At the DFT (r2SCAN) level, Al2Ga2Sr2TeS7 (space group Cm) (remark: without LO-TO splitting) shows a top zone-centre optical mode of 465 cm^-1.
At the DFT (PBEsol) level, Al3PAs2 (space group P3m1) (remark: without LO-TO splitting) shows a top zone-centre optical mode of 443 cm^-1.
According to SevenNet-0 (machine-learned potential), Ga2Al3N3P2 (space group R3m) (at 5 GPa) (remark: doubtful: it relaxed to a cell whose proportions differ from the given one's by over 8%; without LO-TO splitting) has a top zone-centre optical mode of 711 cm^-1.
Experiment gives SiC (3-layer polytype, F-43m) a highest zone-centre phonon of 795 cm⁻¹ (Raman). At the hybrid DFT (HSE06) level, silicon carbide (space group Amm2) (remark: without LO-TO splitting) shows a top zone-centre optical mode of 788 cm^-1.
According to HSEsol, VZr2B4 (space group Immm) has a cell volume per atom of 10.7 Å³ per atom.
According to DFT (PBEsol), PdAlO2 (space group P63/mmc) has an E_form of -2.06 eV per atom.
According to DFT (PBEsol), BiPbAu (space group F-43m) (remark: without LO-TO splitting) has a top zone-centre optical mode of 87 cm^-1.
According to DFT (r2SCAN), HgSiS (space group Pmn2_1) (remark: without LO-TO splitting) has a top zone-centre optical mode of 384 cm^-1.
At the SevenNet-0 (machine-learned potential) level, TaIrNi (space group Imm2) (remark: doubtful: it relaxed to a cell whose proportions differ from the given one's by over 8%) shows a Hill-averaged shear modulus G_H of 24.62 GPa, a Hill Young's modulus E_H of 71.08 GPa, a VRH Poisson's ratio of 0.444, a longitudinal wave velocity of the polycrystalline aggregate of 3.816 km s⁻¹, a polycrystalline transverse sound velocity of 1.215 km s⁻¹ and a Debye temperature Θ_D from the average sound velocity of 169.6 K.
According to mTASK, PVO4 (space group I4_1/amd) has a net spin moment of 0.33 μ_B/atom.
At the DFT (PBEsol) level, CoCu2Ba2O2S2 (space group I4/mmm) (under 6 GPa pressure) shows a net spin moment of 0.21 μ_B/atom.
According to PET-OMat-S (machine-learned potential), TiTaCo2Si2 (space group Amm2) (-3.6% biaxial strain in the (010) plane) has a cell volume per atom of 13.2 Å³ per atom.
According to DFT (PBEsol), AlSiO3 (space group P-31m) has a B_0 of 157 GPa.
At the DFT (r2SCAN) level, Ta2Al3 (space group C2/m) shows a calculated band gap of 0.00 eV.
At the DFT (r2SCAN) level, MgCaLi2Cl6 (space group R3) shows a harmonic average of the effective mass of holes over crystal directions of 1.292 m_0.
At the DFT (r2SCAN) level, Bi3Zn4Ba2P (space group C222) (under biaxial strain of +3% in the (001) plane, other dimensions fixed) shows an avg. in-plane stress (+ = tension) of 2.939 GPa.
According to DFT (r2SCAN), In5Ge (space group P2/m) has an average DOS within approximately ±0.4 eV of the Fermi level of 0.433 states/eV per atom.
At the DFT (PBEsol) level, Mo2WTa (space group Cmmm) shows a cell volume per atom of 15.9 Å³ per atom.
At the hybrid DFT (HSE06) level, Al4P2AsSb (space group R3m) (under 4 GPa pressure) shows a calculated minimum vertical band gap of 1.496 eV.
According to DFT (r2SCAN), Ti2HfS6 (space group R-3) (fixed HfZr2S6 cell) (remark: doubtful: the cells may differ in a second way, such as a distortion that only some of them made, so their differences needn't come from the stated change) has a calculated band gap of 0.84 eV.
According to DFT (r2SCAN), Cs2K2SSe (space group P4mm) has a cell volume per atom of 40.0 Å³ per atom.
As measured, unstrained ScN (rock-salt, Fm-3m) has a smallest direct gap of 2.1 eV. According to hybrid DFT (HSE06), cubic scandium nitride ((110) in-plane biaxial strain of -1.5%) has a calculated minimum vertical band gap of 1.849 eV, a strain energy E_s of 8.346 meV per atom and an avg. in-plane stress (+ = tension) of -8.066 GPa.
According to DFT (PBEsol), Ge7S3Se4 (space group R3m) (remark: without LO-TO splitting) has a top zone-centre optical mode of 255 cm^-1.
At the DFT (r2SCAN) level, Pt3Ru6NbTa2 (space group C2/m) (under 8 GPa pressure) shows a cell volume per atom of 14.4 Å³ per atom.
According to DFT (PBEsol), Al2GaN3 (space group I4/mmm) ((001) in-plane biaxial strain of -0.8%) has a cell volume per atom of 8.6 Å³ per atom.
At the r2SCAN+rVV10 level, Ta3Li2NaO6 (space group Cm) shows an E_form of -2.53 eV per atom.
According to DFT (r2SCAN), TiGeO4 (space group Cmmm) has a total energy with respect to the I-4m2 structure of -43.05 meV per atom.
At the vdW-DF2 level, Al4CuNiIr2 (space group Cmmm) shows a cell volume per atom of 14.0 Å³ per atom.
At the rVV10 level, FeCo2PdN (space group P4/mmm) shows an average DOS within approximately ±0.2 eV of the Fermi level of 0.902 states/eV per atom, a spin polarisation in the vicinity of the Fermi level of -64.19 % and a largest single-site spin moment (m_max) of 2.714 Bohr magnetons.
At the PET-OMat-S (machine-learned potential) level, La2Co4B2SiGe (space group Amm2) shows a cell volume per atom of 15.2 Å³ per atom.
According to DFT (PBEsol), Nb2Lu2S3O5 (space group P1) has a conduction-band effective mass of 1.39 m_0.
At the PBEsol+U level, Co4P4Se3S (space group R3) shows a cell volume per atom of 13.8 Å³ per atom.